Within MACE-MPA-0 (machine-learned potential), Zr4Al2CO [P312] is found to have a bulk modulus K of 122 GPa.
Within PET-OMAD-S (machine-learned potential), ordered Ge2.5Si0.5N4 [I-4] is found to have an elastic stiffness constant C44 of 150.8 GPa, a ν_VRH of 0.281, a Vickers hardness predicted by an empirical model of 15.42 GPa, a longitudinal wave speed cL in a polycrystal of 7.859 km s⁻¹, a transverse acoustic velocity vT in polycrystalline form of 4.337 km s⁻¹ and a Debye temperature from elastic constants of 647.0 K.
Within PBEsol, ordered Sc0.5In0.5N [Pmn21] is found to have an E_f of -0.84 eV/atom.
ordered Sn0.875Si0.125 [P3m1] (-1.5% biaxial strain parallel to (0001)) was studied in r2SCAN, where its calculated band gap equals 0.00 eV.
In2AlAsSb2 [P3m1] (+2% biaxial strain parallel to (0001)) was studied in r2SCAN, where its energy difference ΔE with respect to the unstrained lattice equals 7.999 meV atom⁻¹ and its mean in-plane stress σ∥ (positive = tensile) equals 2.005 GPa.
Within PET-OMAD-S (machine-learned potential), FeSbAs [Pmn21] (+0.5% biaxial strain parallel to (001)) is found to have an energy difference ΔE with respect to the unstrained lattice of 0.738 meV atom⁻¹ and a mean in-plane stress σ∥ (positive = tensile) of 1.370 GPa.
Within PBEsol, ordered InGa0.5Al0.5S3 [Cm] is found to have an E_f of -0.68 eV/atom.
half-Heusler TiPtGe [F-43m] (+0.8% biaxial strain parallel to (001)) was studied in PBEsol, where its lowest Γ-point phonon frequency excluding acoustic modes (imaginary reported as negative) equals 194.8 1/cm.
Within PBE, La2RuTiO6 [R-3] (remark: doubtful) is found to have a directional harmonic mean hole mass ⟨1/mh*⟩⁻¹ of 4.492 m_0.
Within PBE, WC-type niobium nitride is found to have a cell volume per atom of 10.9 Å^3/atom. Experiment gives NbN (P-6m2) a volume of 10.44 Å³/atom (diffraction).
orthorhombic nickel monosilicide [Pnma] (+1% strain along [010], no Poisson relaxation) was studied in PBE, where its mean nearest-neighbour distance equals 2.293 Å, its minimum first-shell distance around Ni equals 2.293 Å and its d_max from Ni to its first coordination shell equals 2.712 Å.
TaNb3C2N2 [C2/m] was studied in AM05, where its density of states within about 0.2 eV of the Fermi energy equals 0.337 states/eV per atom.
A nanosheet of ordered ZrSe1.5S1.5 was studied in PBE (remark: doubtful), where its E_vac − E_CBM equals 4.74 eV.
Co5Pt2Cu [P3m1] (+1.5% biaxial strain in the (0001) plane, other dimensions held) was studied in PET-OMat-S (machine-learned potential), where its energy difference ΔE with respect to the unstrained lattice equals 8.122 meV atom⁻¹ and its mean in-plane stress σ∥ (positive = tensile) equals 6.672 GPa.
Heusler MnCo2Sb [Fm-3m] was studied in PBEsol, where its average Fermi velocity equals 3.395 10⁵ m/s, its isotropic shear modulus μ (Hill approximation) equals 75.55 GPa, its Young's modulus (Voigt–Reuss–Hill average) equals 198.8 GPa, its elastic stiffness constant C11 equals 237.4 GPa, its elastic stiffness constant C12 equals 151.5 GPa and its elastic stiffness constant C44 equals 110.2 GPa.
TiWIr3Ni3 [Pmm2] was studied in PBE, where its cell volume per atom equals 13.4 Å^3/atom.
Na4Mn2O5 [Fddd] was studied in PBE+U, where its total magnetic moment per atom equals 0.00 μ_B/atom.
GeSi2N4 [Imma] (-0.8% biaxial strain in the (001) plane) was studied in PBE+D3, where its calculated min. direct gap equals 1.755 eV.
Within PBEsol, NbWGe2Si2 [Cm] (-1% biaxial strain parallel to (001)) is found to have a d_max from Nb to its first coordination shell of 2.743 Å and a strain along the (001) plane normal of 0.679 %.
Within PBEsol+D3(BJ), BaInBi [P63/mmc] (remark: doubtful: it includes the strain energy of another functional's geometry) is found to have an E_f of -0.53 eV/atom.
ordered Ta0.25Nb0.75C [Cmmm] (+2% biaxial strain parallel to (001)) was studied in PBE, where its d_max from C to its first coordination shell equals 2.299 Å and its strain along the (001) plane normal equals -1.146 %.
ordered PtNiGe0.5Si1.5 [Pm] was studied in PBEsol, where its minimum first-shell distance around Pt equals 2.375 Å and its d_max from Pt to its first coordination shell equals 2.851 Å.
Within LDA, bismuth ferrite [R3c] (+2% biaxial strain parallel to (10-10)) is found to have a lattice constant c of 13.32 Å, a density of 9.331 g/cc, a mean nearest-neighbour distance of 1.996 Å, a minimum first-shell distance around O of 1.894 Å, a d_max from O to its first coordination shell of 1.972 Å and a strain along the (10-10) plane normal of -1.907 %. Experiment gives unstrained BiFeO3 (R3c) a density of 8.31 g/cm³ (polycrystal, pycnometer). Experiment gives unstrained BiFeO3 (rhombohedral perovskite, R3c) a = 5.581, c = 13.876 Å (298 K).
fcc ruthenium was studied in RPBE, where its bulk modulus K equals 292 GPa. Experiment gives Ru (P63/mmc) a bulk modulus of 320.8 GPa (298 K, isothermal).
Within HSE06@PBE, a nanosheet of gallium telluride (isotropic in-plane strain of -1%) is found to have an ionization potential (IP) of 5.69 eV.
BaFeO3 [Pm-3m] (+2.25% [001]/[110] shear strain) was studied in PBE, where its total magnetic moment per atom equals 0.72 μ_B/atom. When unstrained BaFeO3 (cubic perovskite, Pm-3m) is measured, the saturation moment per atom is 0.7 μB (powder, in a saturating field, magnetisation).
Within AM05, ordered Sc1.5Al0.5YN3 [P3m1] (remark: doubtful: it includes the strain energy of another functional's geometry) is found to have an E_f of -1.76 eV/atom.
Within optB86b-vdW, CoNi2Si6 [Immm] is found to have an E_f of -0.41 eV/atom.
Within PBEsol, tetragonal dimolybdenum nitride (+1% biaxial strain parallel to (001)) is found to have a density of states within about 0.2 eV of the Fermi energy of 0.697 states/eV per atom, an energy difference ΔE with respect to the unstrained lattice of 3.680 meV atom⁻¹ and a mean in-plane stress σ∥ (positive = tensile) of 4.957 GPa.
2H-tungsten disulfide [P63/mmc] was studied in GFN1-xTB (tight binding) (remark: doubtful: it relaxed to a cell whose proportions differ from the given one's by over 8%), where its bulk modulus K equals 63 GPa. Experiment gives it a bulk modulus of 61 GPa.
Within PBE, ordered ZnS0.75Se0.25 [P3m1] is found to have an E_f of -0.79 eV/atom.
ordered Cs0.5Rb0.5F [P4/mmm] was studied in PBEsol, where its density equals 5.006 g/cc, its mean nearest-neighbour distance equals 3.023 Å, its lattice parameter a equals 4.927 Å, its lattice constant c equals 3.503 Å and its mean bond length between the F site and its 8 nearest neighbours equals 3.023 Å.